Computed values

[DFT (r2SCAN)] BaCoMnP2, (100) slab, ≈8-Å-thick layer (remark: doubtful): DOS within ~0.2 eV of EF = 0.315 states/eV per atom, spin polarization ratio near the Fermi energy = 11.98 %, maximum local spin moment = 3.518 Bohr magnetons
[DFT (r2SCAN)] LuLaO2 (R-3m), neutral H interstitial, 28-atom cell, from the pure elements: ΔEf = 0.02 eV
[hybrid DFT (HSE06)] 2H β-CCuNS, titanium at the copper position, site fraction 1/8: computed widest gap in the density of states around EF = 0.988 eV, computed HOMO-LUMO energy gap ΔEHL = 0.988 eV, total magnetic moment per cell = 3 Bohr magnetons, maximum local spin moment = 1.730 Bohr magnetons [experimental value: undoped CCuNS (P63mc): band gap 3.6 eV]
[MS2] Hf2S3Se3Ti (R3): effective mass of electrons = 0.60 m0
[PBEsol+SOC] GeMg2O4 (R-3), neutral magnesium vacancy defect (site 1 of 2), 42-site supercell: total magnetic moment per cell = 2 Bohr magnetons, maximum local spin moment = 0.465 Bohr magnetons, maximum absolute site-resolved orbital moment m_orb = 0.005 Bohr magnetons
[SCAN+rVV10] GaRh5S8 (F222), neutral gallium on the rhodium site (6-fold site), pure-element reservoirs, 28-atom supercell (remark: doubtful: it includes the strain energy of another functional's geometry): ΔEf = -0.45 eV
[vdW-DF2] ordered Al0.8In0.2As0.4Sb0.6 (Cm): effective mass of electrons = 0.06 m0
[hybrid DFT (HSE06)] SrIn5 (F-43m), Ag substituting for In (6-fold site), 1 in 20 (remark: doubtful): energy of substitution = 0.01 eV
[hybrid DFT (HSE06)] AsO6SbSr (P312): enthalpy of formation = -1.86 eV per atom
[PET-OMat-S (machine-learned potential)] Hf2S (P-3m1), zirconium at the hafnium position, site fraction 1/18: energy of substitution = -0.15 eV
[DFT (r2SCAN)] Cu5Pt6Sb, (001) slab, ≈12-Å-thick layer with the outermost Cu substituted by Au, indices in the ordered crystal's lattice basis: work function φ = 5.46 eV
[SevenNet-l3i5 (machine-learned potential)] Br6HgInTl (P312): enthalpy of formation = -0.81 eV per atom
[r²SCAN+D3(BJ)-ATM] ordered Hf0.8Zr0.2S0.2Te1.8 (Cm), nanosheet, 1-layer: enthalpy of formation = -1.01 eV per atom
[GAM] H4NiRb2 (I4/mmm): bulk modulus B = 14 GPa
[hybrid DFT (HSE06)] B2PSb (R3m), silicon at the antimony position, site fraction 1/7: computed widest gap in the density of states around EF = 0.724 eV, computed HOMO-LUMO energy gap ΔEHL = 0.000 eV
[optB88-vdW] Ge3Y5 (P6_3/mcm), scandium at the yttrium position (8-fold site), site fraction 1/20 (remark: doubtful: it includes the strain energy of another functional's geometry): energy of substitution = 0.05 eV
[optPBE-vdW] AgAl6Cu2Ni (Cm): DOS within ~0.2 eV of EF = 0.265 states/eV per atom
[SG4] Ru6TaW (P4/mmm), neutral tantalum vacancy defect, pure-element reservoirs, 32-atom supercell (remark: doubtful: it includes the strain energy of another functional's geometry): ΔEf = 5.25 eV
[SevenNet-0 (machine-learned potential)] Ag4CaMg (F-43m), gold at the magnesium position, site fraction 1/4: energy of substitution = -0.32 eV
[Stillinger-Weber (force field)] Cd4SSe3Te2Zn2 (Cm): bulk modulus B = 58 GPa
[DFT (r2SCAN)] Y6FeIn2 (P-62m): unit-cell parameter a = 8.609 Å, c-axis lattice parameter = 3.940 Å
[optB88-vdW] Al2CNb3 (P4_132) (remark: doubtful: it includes the strain energy of another functional's geometry): enthalpy of formation = -0.50 eV per atom
[PET-OMat-S (machine-learned potential)] Zr4RuOs3Fe4Sn4 (P-43m): energy of mixing ΔE_mix (reference states: ZrRuFeSn and ZrOsFeSn, both in space group P-43m) = -1.495 meV atom⁻¹, VRH Poisson's ratio = 0.276, speed of sound (longitudinal, polycrystalline) = 5.194 km s⁻¹, transverse elastic wave velocity in the polycrystal = 2.889 km s⁻¹, Debye temperature from elastic wave velocities = 378.1 K
[PBEsol+DMFT] CoHfSi3 (Cmmm): computed E_gap = 0.00 eV